Computed values

formula; space group; case; functional; remark; result; experiment
trigonal Ga2InBP4; No. 156; P3m1-type order, 20% pairs of dissimilar atoms; rSCAN; doubtful: so small a gap may close between the k-points; calculated bandgap 0.06 eV; -
tetragonal In3Sc2YN6; No. 99; P4mm-type order, 40% pairs of dissimilar atoms; PET-OMAD-S (machine-learned potential); -; volume 12.4 Å^3/atom; -
Sr2TiRuO6; P4/mmm; +3% biaxial strain in the (001) plane; PET-OMat-S (machine-learned potential); -; "strain-induced change in total energy 20.18 meV atom⁻¹; average in-plane normal stress (+ tensile, − compressive) 8.271 GPa"; -
triclinic FeC2N2S2; No. 2; -1.6% biaxial strain parallel to (001); rVV10; -; "a 3.606 Å; b 5.346 Å; unit-cell parameter c 5.935 Å; D_calc 2.663 g/cm³; mean nearest-neighbour (NN) spacing 1.413 Å; shortest bond length from C to its first coordination sphere 1.174 Å"; -
tetragonal MoCrLi12N8; No. 115; -; PBEsol; -; enthalpy of formation -0.80 eV/atom; -
orthorhombic NbTaN2; No. 38; uniaxial strain ε = -1% along [100]; r²SCAN; -; "longest N bond length in the first coordination shell 2.226 Å; average Poisson strain 0.195 %"; -
monoclinic AlGa2N3; No. 12; -; PBE; -; calculated bandgap 0.74 eV; AlGa2N3 (alloy, P63mc): band gap = 4.09 eV (film, photoluminescence peak)
SnSi; P21; -; PET-OMat-S (machine-learned potential); -; volume 24.3 Å^3/atom; -